| crystal | symmetry | case | observed | theory | remark | result |
|---|---|---|---|---|---|---|
| Ge3S2Te4 | P3m1 | under 2 GPa | - | r²SCAN+rVV10 | - | unit-cell parameter a 3.628 angstrom; unit-cell edge length c 18.86 angstrom; crystal density 6.120 g/cm³; average distance from each atom to its closest neighbor 2.645 angstrom; shortest Ge–X distance (X in the first shell) 2.475 angstrom; maximum distance from Ge to its first-shell neighbors 2.780 angstrom |
| MgBa4O5 | I4/m | - | - | B3LYP+SOC | - | computed minimum vertical band gap 4.077 eV |
| CoFePt2 | Imm2 | - | - | HSE03 | - | total magnetic moment per atom 1.58 μB per atom |
| Ni2NpGe2 | P4/mmm | uniaxially strained by +0.5% along [001] | - | DFT (PBEsol) | - | total magnetic moment per atom 0.00 μB per atom |
| Cu4RbFr3 | Pmmm | - | - | HSE12+SOC | - | computed E_gap 0.00 eV |
| LaPb2BiO6 | R-3 | - | - | DFT (PBEsol) | - | computed E_gap 1.54 eV |
| BaSrCo4O8 | P-31m | - | - | r2SCAN meta-GGA | not the ground state | atomic volume 14.6 A^3/atom |
| FeNiF6 | R-3 | - | - | r2SCAN meta-GGA | doubtful: the cells may be in different spin or electronic states, so their differences needn't come from the stated change | DOS within ~0.2 eV of E_F 0.200 states/eV per atom; near-E_F spin polarization 100 % |
| PtCo3Al4 | P4/mmm | +0.75% uniaxial strain along [110] | - | PET-MAD-S 1.6 (machine-learned potential) | - | atomic volume 12.1 A^3/atom |
| AlKSiO4 | I-4 | (001)-plane biaxial strain: -0.5% | - | r2SCAN meta-GGA | - | computed E_gap 5.36 eV |
| IrVGe | P-42m | - | - | HSE06 hybrid DFT | - | formation energy per atom -0.47 eV/atom |
| AgBiTe | C2/c | - | - | DFT (PBEsol) | - | atomic volume 27.8 A^3/atom |
| XeC2O4F2 | C2/m | under 3 GPa | - | HSE06+D3(BJ) | - | computed E_gap 4.57 eV |
| RhCo4 | I4/m | - | - | PBEsol+DMFT | - | highest long-lived on-site d-electron moment in the paramagnetic (PM) phase 0.694 μ_B; largest instantaneous d-shell moment m_inst 1.622 μ_B; quasiparticle mass enhancement 2.069 |
| ZnCd2S2Te | P3m1 | - | - | DFT-LDA | - | atomic volume 24.6 A^3/atom |
| In3GaAs2Sb2 | Pm | - | - | rSCAN | - | reflectance (589 nm) 39.22 %; index of refraction at 589 nm 4.205; Im(ñ) at 589 nm 0.760; index of refraction at 193 nm 0.967; Im(ñ) at 193 nm 2.351 |
| Ru2Sc4Li | R-3m | - | - | DFT (PBEsol) | - | frequency of the lowest Γ-point optical mode (negative values denote imaginary frequencies) 96.57 cm⁻¹ |
| Cs2MgMnAg2S4 | C222 | - | - | DFT (PBEsol) | - | total magnetic moment per atom 0.50 μB per atom |
| Li7Rh | Fm-3m | sheared by +3.38% between the [001] and [110] axes | - | r2SCAN meta-GGA | - | average distance from each atom to its closest neighbor 2.769 angstrom; shortest Li–X distance (X in the first shell) 2.769 angstrom; maximum distance from Li to its first-shell neighbors 2.836 angstrom |
| Cu2CdSiSe2Te2 | Fmm2 | - | - | SG4 | - | Debye temperature (elastic) 224.9 K |
| KCsGe2H6 | Pm | - | - | r²SCAN+rVV10 | - | formation energy per atom -0.19 eV/atom |
| B1 neptunium monoantimonide | - | - | ordered moment = 2.5 μB (polycrystal, for Np) | WC | - | DOS within ~0.2 eV of E_F 3.873 states/eV per atom; ⟨v_F⟩ 0.660 10⁵ m/s; near-E_F spin polarization 96.28 %; maximum atom-resolved spin moment 3.539 μ_B |
| HgCu5 | P4/mmm | - | - | PET-MAD-S 1.6 (machine-learned potential) | without LO-TO splitting | highest Γ-point phonon frequency 227 cm⁻¹ |
| GaAlIn2Pd12 | I4/mmm | - | - | SevenNet-l3i5 (machine-learned potential) | - | formation energy per atom -0.50 eV/atom |
| In5Ag8Ni | Amm2 | - | - | r²SCAN+rVV10 | - | DOS within ~0.4 eV of E_F 0.329 states/eV per atom |
| Tl2AsBi | I-42d | (110)-plane biaxial strain: +2.4% | - | r2SCAN meta-GGA | - | unit-cell parameter a 6.624 angstrom; unit-cell edge length c 13.37 angstrom; crystal density 7.849 g/cm³; average distance from each atom to its closest neighbor 2.815 angstrom; shortest Bi–X distance (X in the first shell) 2.983 angstrom; maximum distance from Bi to its first-shell neighbors 3.020 angstrom |
| Ba2BiBr | R-3m | on the lattice of Ba2BiI | - | r2SCAN meta-GGA | - | K_0 15 GPa |
| scandium orthoarsenate | P21/c | - | - | rSCAN | - | conduction-band effective mass 0.53 m₀ |
| Mo2Br7Cl | Cm | - | - | r²SCAN+rVV10 | - | formation energy per atom -0.92 eV/atom |
| Cu4CaSrO6 | P21/m | - | - | r²SCAN+rVV10 | - | atomic volume 12.7 A^3/atom |
| Ag4SrGe3 | P4/mmm | - | - | SCAN+rVV10 | - | computed E_gap 0.00 eV |
| PtS2Cl6 | P-1 | at 4 GPa | - | r²SCAN+D3(BJ) | doubtful | hole conductivity effective mass (directional harmonic mean) 2.007 m₀ |